Calculated properties

Q: What does PBE give for 4H-silicon carbide (-3% equibiaxial strain in (0001))?
A: The harmonic average of the effective mass of holes over crystal directions is 0.739 m₀, the strain energy Es is 36.84 meV atom⁻¹ and the mean in-plane normal stress in the tension-positive convention is -19.75 GPa.
Experimentally, unstrained SiC (4H, P63mc) has a hole mass of 1 m_e (300 K).

Q: What does LDA give for the Fe-Co-Pt-Ni compound Fe₃Co₃PtNi₅ in Pm?
A: The DOS within ~0.4 eV of EF is 0.900 states/eV per atom, the spin polarization near EF is -38.33 % and the max. atomic spin moment ms is 2.752 μ_B.

Q: What does PBEsol give for ordered Sn₀.₂Ge₀.₄Si₀.₄ in Cm?
A: The unit cell dimension a is 13.45 Å, the b lattice parameter is 4.063 Å, the c-axis length is 9.960 Å, the mass per unit volume is 4.480 g/cm3, the average nearest-neighbor distance ⟨dNN⟩ is 2.434 Å and the conventional unit-cell parameter β is 119.3 degrees.

Task: estimate the HSE06@PBE result for Al4P3As in Amm2 (on the lattice of Ga4P3As).
Answer: theoretical band gap 1.99 eV

Task: estimate the rev-vdW-DF2 result for SnZn2Sb2Te6 in R3m.
Answer: enthalpy of formation -0.17 eV per atom

Q: What does MACE-MPA-0 (machine-learned potential) give for the titanium niobium nitride TiNb₂N₃ in Immm?
A: The wavenumber of the lowest-lying optical phonon at the Brillouin zone centre (negative if imaginary) is 39.72 cm⁻¹.

Q: What does PET-MAD-S 1.6 (machine-learned potential) give for In₂B₂N₃P in Cm?
A: The V/N is 12.2 Å^3/atom.

Q: What does PBEsol give for In4Ga2P3As3 in Cm?
A: The V/N is 24.8 Å^3/atom.

Q: What does PET-OMat-S (machine-learned potential) give for La3AgSiS7 in P63 (-2.25% uniaxial strain along [0001])?
A: The strain energy Es is 3.030 meV atom⁻¹ and the longitudinal stress in uniaxial tension (+) or compression (−) is -1.915 GPa.

Q: What does PBE+D3(BJ) give for a sheet of Mo2SeTe3 (remark: doubtful)?
A: The WF is 4.41 eV.

Task: estimate the SevenNet-0 (machine-learned potential) result for TaSi₂CGe₂ in P3m1 (under an applied pressure of 12 GPa).
Answer: V/N 14.2 Å^3/atom

Task: estimate the PBE result for LiScN2O7 in C2.
Answer: wavenumber of the lowest-lying optical phonon at the Brillouin zone centre (negative if imaginary) -407.8 cm⁻¹, relative permittivity εr (electronic contribution, averaged over directions) 4.351 and long-wavelength index of refraction (isotropic average) 2.086

Task: estimate the LDA result for the lithium zinc chloride Li₆ZnCl₈ in Fm3̄m.
Answer: V/N 16.3 Å^3/atom

Q: What does EAM (force field) give for the Fe-Pt-Ni compound Fe₂PtNi in I4/mmm?
A: The bulk modulus B is 173 GPa.

Q: What does MACE-MPA-0 (machine-learned potential) give for Tl₄GeSnF₁₂ in P3̄m1?
A: The wavenumber of the lowest-lying optical phonon at the Brillouin zone centre (negative if imaginary) is -26.02 cm⁻¹.

Task: estimate the PBEsol result for tungsten trisulphide in Imma.
Answer: V/N 18.8 Å^3/atom

Q: What does WC give for In₂Al₂NAs₃ in Pm (under uniaxial strain of +2.4% in the [100] direction)?
A: The V/N is 21.7 Å^3/atom.

Task: estimate the PBEsol result for the Ti-Cu-W compound TiCuW₂ in R3m.
Answer: theoretical band gap 0.00 eV

Task: estimate the PBE+U result for 6H-Ba₃Cr₂WO₉ in P6₃/mmc.
Answer: max. atomic spin moment ms 2.880 μ_B

Task: estimate the PBE+D3 result for BiSbTe₂ in P3m1 (-3.6% equibiaxial strain in (0001)).
Answer: mean in-plane normal stress in the tension-positive convention -2.758 GPa

Q: What does PBE give for the cobalt nickel silicide CoNiSi₄ in P4/nmm?
A: The DOS within ~0.4 eV of EF is 0.203 states/eV per atom.

Task: estimate the r2SCAN result for yttrium tantalate in P4̄m2 (remark: doubtful: it includes the strain energy of another functional's geometry).
Answer: enthalpy of formation -3.36 eV per atom
Measurements on YTaO4 (M' monoclinic, P2/c) find a formation enthalpy of -2067 kJ/mol (powder, 298 K, oxide melt solution calorimetry with literature oxide enthalpies).

Q: What does MACE-MPA-0 (machine-learned potential) give for ordered Si₂.₅Ge₀.₅N₄ in Pm (+3% equibiaxial strain in (001))?
A: The strain energy Es is 24.58 meV atom⁻¹ and the mean in-plane normal stress in the tension-positive convention is 11.51 GPa.

Task: estimate the rev-vdW-DF2 result for ordered WS₁.₅Se₀.₅ in P3m1.
Answer: V/N 18.3 Å^3/atom

Q: What does HSEsol give for a two-dimensional crystal of ordered GeS₀.₅Se₀.₅?
A: The conduction band minimum below the vacuum level is 3.17 eV.

Q: What does PBE give for ordered Mg₀.₈₇₅Zn₀.₁₂₅O in Cmmm (under uniaxial strain of -1.5% in the [100] direction) (remark: doubtful)?
A: The harmonic average of the effective mass of holes over crystal directions is 1.797 m₀.

Q: What does r2SCAN give for wurtz-stannite Li₂CdSnS₄ (+1.2% equibiaxial strain in (001))?
A: The low-frequency dielectric constant is 7.6.

Q: What does PBE give for PbAs₂S₄ in Pnma (-0.75% equibiaxial strain in (010))?
A: The unit cell dimension a is 9.396 Å, the b lattice parameter is 3.765 Å, the c-axis length is 18.39 Å, the mass per unit volume is 4.953 g/cm3, the average nearest-neighbor distance ⟨dNN⟩ is 2.431 Å and the shortest bond length from S to its first coordination sphere is 2.285 Å.
Experimentally, PbAs2S4 (Pnma) has a = 7.89, b = 4.19, c = 19.62 Å (diffraction, on the paper's own axes). Experimentally, unstrained PbAs2S4 (sartorite, P21/c) has a density of 5.1 g/cm³ (single crystal).

Q: What does PET-OMat-S (machine-learned potential) give for the bismuth gallium nitride BiGa₂N₃ in P3m1?
A: The wavenumber of the lowest-lying optical phonon at the Brillouin zone centre (negative if imaginary) is 48.82 cm⁻¹.

Q: What does PBE give for InGa3P4 in P3m1?
A: The bulk modulus B is 70 GPa.

Task: estimate the PBE result for the Mn-Au compound MnAu₂ in I4/mmm (under an applied pressure of 5 GPa).
Answer: DOS within ~0.2 eV of EF 0.314 states/eV per atom, ⟨vF⟩ 8.049 10⁵ m/s, spin polarization near EF -2.23 %, max. atomic spin moment ms 3.831 μ_B, polarization-averaged intraband plasma energy 6.457 eV and ħω_p,ab 6.560 eV
Measurements on MnAu2 (CaC2 type, I4/mmm) at ambient pressure find an ordered moment of 3 μB (for Mn).

Task: estimate the PBE result for Hg₃SSeTe in P3m1.
Answer: V/N 31.5 Å^3/atom